When B19 PtV in Pmma, No. 51 (under uniaxial strain of -0.8% in the [010] direction) is calculated with DFT-r2SCAN, the V/N is 13.9 Å³ per atom. Measurements on unstrained PtV (P4/mmm) find a volume of 14.08 Å³/atom (diffraction).
When vanadium trialuminide in Pm-3m, No. 221 (at a pressure of 12 GPa) is calculated with DFT-r2SCAN (remark: without LO-TO splitting), the maximum zone-center phonon frequency (no LO-TO splitting) is 429 cm-1.
We ran DFT-PBEsol on MgCdZn2S4 in R3m and found that its elastic stiffness c13 is 45.69 GPa, its elastic stiffness c33 is 118.5 GPa, its elastic stiffness c44 is 19.68 GPa, its Poisson's ratio (Voigt–Reuss–Hill average) is 0.343, its polycrystalline longitudinal sound velocity is 5.055 km s⁻¹ and its transverse wave speed cT in a polycrystalline solid is 2.471 km s⁻¹.
When Zn2Ti3Zr3Si in P-62m, No. 189 is calculated with DFT-PBEsol (remark: doubtful), the ab-plane electron-phonon resistivity at room temperature is 226.7 micro-ohm cm, the phonon-limited resistivity along the c axis at room temperature is 69.55 micro-ohm cm, the electron-phonon mass enhancement parameter λ is 0.625 and the electron mean free path at room temperature is 1.140 nm.